Calculated properties

defect chalcopyrite mercury indium selenide | HSE06 hybrid DFT | theoretical min. direct gap 1.50 eV; vs lab value: band gap 1.45 eV
Pb2VO2(SeO3)2Cl (space group P21), on the r2SCAN structure | B3LYP | theoretical Eg 2.82 eV; vs lab value: Pb2VO2(SeO3)2Cl (monoclinic): band gap 2.41 eV
rock-salt cadmium monoxide | PBE+D3 (remark: the same as its TO mode, since it is a metal in this method) | LO phonon frequency at Γ 249 1/cm; vs lab value: zone-centre LO phonon 527 cm⁻¹ (cubic)
antifluorite dipotassium selenide | r2SCAN meta-GGA | average volume per atom 37.7 A^3/atom; vs lab value: volume 37.69 Å³/atom (diffraction)
1T-vanadous chloride | MS2 | average volume per atom 23.2 A^3/atom
1T-vanadium(IV) selenide (space group P-3m1) | rVV10 | unit cell dimension a 3.419 Å | cell parameter along the c axis 6.195 Å; vs lab value: a = 3.352 Å
potassium fluoride (space group Fm-3m) | vdW-DF3-opt2 | frequency of the q = 0 transverse optical mode 194 1/cm; vs lab value: zone-centre TO phonon 190 cm⁻¹ (cubic)
cubic Laves phase HoRh2 | rVV10 | average volume per atom 18.1 A^3/atom; vs lab value: volume 17.06 Å³/atom (diffraction)
Nb3Ir (space group Pm-3n) | BEEF-vdW | net magnetization 0.00 μB/atom
KV4O10 (space group Cmcm) | r2SCAN+U (remark: without LO-TO splitting) | maximum zone-center phonon frequency (no LO-TO splitting) 1078 1/cm
Heusler Co2FeGe (space group Fm-3m) | LAK | net magnetization 1.50 μB/atom; vs lab value: saturation moment per atom 1.435 μB (full-Heusler)
orthorhombic disilver chromate, at the r²SCAN equilibrium geometry | HSE06 hybrid DFT | theoretical min. direct gap 2.55 eV
Sr2SnS3F2 (space group Pnma) | MS2 | average volume per atom 20.9 A^3/atom; vs lab value: volume 20.79 Å³/atom (diffraction)
monoclinic hafnium(IV) oxide (space group P2_1/c), at the r²SCAN equilibrium geometry | r2SCAN0 | theoretical Eg 6.81 eV; vs lab value: band gap 6.0 eV (monoclinic, approximate)
niobium(V) iodide (space group P-1) | r2SCAN meta-GGA | average volume per atom 41.8 A^3/atom; vs lab value: volume 37.95 Å³/atom (diffraction)
lanthanum orthoferrite (LaFeO3) | DFT (PBEsol) | average volume per atom 11.2 A^3/atom; vs lab value: volume 12.10 Å³/atom (50 K, diffraction)